DFT results

Compound  Space group  System  Theory  Remark  Result  experiment
Be4Cu3Ni  Im-3m  -  r2SCAN  -  V/N 9.3 Å³ per atom  -
thallium fluoride  P4/nmm  -  r2SCAN+rVV10  -  m*_DOS,e 1.03 m0; effective electron mass mn* in the direction of lowest mass 0.31 m0; largest principal value of the conduction-band effective mass tensor 0.51 m0; energy of the next band above the CBM at the same k-point, relative to the CBM 0.94 eV; valence-band DOS effective mass 6.84 m0; mh* along the lightest direction 1.63 m0  -
MnBa3N3  P63/m  -  r2SCAN+rVV10  -  site magnetic moment (max.) 0.96 μB; spontaneous magnetization 0.00 T; spin polarization ratio at the Fermi energy (absolute value) 0.0 %; E(lowest non-FM order) − E(FM) -7 meV per magnetic atom  -
Pb3KSbTe5  C2/m  -  r2SCAN+rVV10  without LO-TO splitting  highest optical phonon frequency at Γ 154 cm-1  -
NaZrMnH6  F-43m  -  r2SCAN  -  heat of formation -0.34 eV atom⁻¹  -
VO2F  Cc  -  HSE06  -  calculated bandgap energy 2.93 eV  -
PdIrLu2  Fm-3m  wavelength: 633, thickness: 10  PBEsol  -  b* component in CIE L*a*b* color space 16; C*ab 16; α_sol (flat surface) 40 %; visible light transmission (VLT) at 10 nm film thickness 37 %; photon-energy span of the hyperbolic band 0.00 eV; absolute reflectance anisotropy between polarizations at 633 nm 0 points  -
NaSbTe2  R-3m  -  r2SCAN with spin-orbit coupling  -  E_inv (r2SCAN, negative for inverted bands) 0.98 eV  -
AlNaSi2S6  P32  temperature: 300  Boltzmann equation in r2SCAN  -  mean ratio of phonon line width to phonon frequency at 300 K (DFT-BTE, r2SCAN) 23.8 %  -
thallium indium diselenide  R3m  temperature: 600, carriers: electrons, doping: 19  r2SCAN's bands with HSE06's correction to the gap (with spin-orbit coupling)  -  calculated band gap including spin-orbit coupling 0.67 eV  TlInSe2 (I4/mcm): band gap 1.18 eV (300 K, optical absorption edge)
Mg2NaRbF6  I4mm  -  PBEsol  -  net magnetic moment μ 0.00 μB per atom  -
Ta2Be2Si  Cmcm  -  r2SCAN+rVV10  -  net magnetic moment μ 0.00 μB per atom  -
copper(II) sulfide  P42/mmc  -  r2SCAN+rVV10  -  V/N 17.6 Å³ per atom  CuS (P63/mmc): volume 17.04 Å³/atom (diffraction)
RbSbO2  C2/c  -  r2SCAN  -  calculated EP at the smallest direct gap 0.00 eV  -
GaReTi2  Fm-3m  -  r2SCAN  -  electron-phonon resistivity at 300 K 39.2 μΩ cm  -
Ba3SnTa2O9  P63/m  -  HSE06  -  calculated lowest direct bandgap 3.28 eV  -
YSc2Se3Cl3  Pmmn  -  DD-r2SCANH with spin-orbit coupling  -  difference between the lowest direct and fundamental band gaps (E_dir − Eg) in DD-r2SCANH 0.09 eV  -
chalcopyrite lithium indium telluride  -  -  r2SCAN+rVV10  -  mass per unit volume 4.79 g/cm3; energy relative to competing phases -31 meV/atom; cohesive energy per atom 3.07 eV atom⁻¹  density 4.87 g/cm³ (tetragonal)
InTcTb2  Fm-3m  -  r2SCAN+rVV10  -  V/N 22.9 Å³ per atom  -
AgYTe2  P3m1  -  r2SCAN, averaged at 300 K  -  ⟨mh*⟩ 0.56 m0  -
RbF·H2O  Pnma  -  at 0 K, the Pockels tensor  -  maximum rij^S 0.00 pm/V; maximum clamped n³r/ε (ε along the applied field) 0.00 pm/V; clamped n³r along the optimal direction 0.0 pm/V  -
TlCsTe3  Imm2  -  HSE06  -  calculated bandgap energy 1.26 eV  -
LiThCuP2  P3m1  -  r2SCAN, of the electrons alone, at long wavelengths  -  RI 3.732; optical anisotropy Δn 0.090  -
Li2GeWO6  R3  -  a learned potential, harmonic, on a structure that the potential relaxed and DFT didn't  -  minimum optical mode frequency at Γ from a machine-learning force field (MLFF, imaginary modes negative) 181 cm-1; MLIP highest zone-center phonon frequency without the non-analytical correction 932 cm-1; lowest phonon frequency at cell-doubling wavevectors from a machine-learning potential (negative if imaginary) 95 cm-1; largest imaginary phonon frequency from a machine-learning potential (given as negative, 0 if none) 0 cm-1; highest phonon wavenumber calculated with a machine-learning force field 941 cm-1; average phonon frequency from a machine-learning interatomic potential 411 cm-1  -
antimony selenide  P63mc  -  r2SCAN+rVV10  -  mass per unit volume 4.47 g/cm3; energy relative to competing phases 148 meV/atom; cohesive energy per atom 2.88 eV atom⁻¹  Sb2Se3 (Pnma): density 5.848 g/cm³, cohesive energy 2.82 eV per atom (heats of formation)
AmCsCl3  P4/mbm  -  r2SCAN+rVV10  -  mass per unit volume 4.71 g/cm3; energy relative to competing phases 24 meV/atom; cohesive energy per atom 3.93 eV atom⁻¹  -
TiCoGa  P-62m  -  r2SCAN  -  V/N 13.4 Å³ per atom  -
AlSc2Li  Fm-3m  -  r2SCAN  -  mass per unit volume 2.57 g/cm3; energy relative to competing phases 44 meV/atom; cohesive energy per atom 3.54 eV atom⁻¹; N(EF) 0.80 per eV per atom  -
Ir2RuLaSi2  Cmmm  -  r2SCAN  -  V/N 16.7 Å³ per atom  -
B32 CdLi  -  -  PBEsol with the coupling to phonons  -  electronic specific heat coefficient γ 2.15 mJ/(mol K²)  -
GaCd4Cu3  I4/mcm  -  r2SCAN  -  net magnetic moment μ 0.00 μB per atom  -
In2HgO4  Fd-3m  -  r2SCAN  -  electronic dielectric constant 5.58; minimum optical phonon frequency at q = 0 76 cm-1; highest phonon frequency at Γ with the non-analytical term correction 585 cm-1; average frequency of the IR-active modes 118 cm-1  -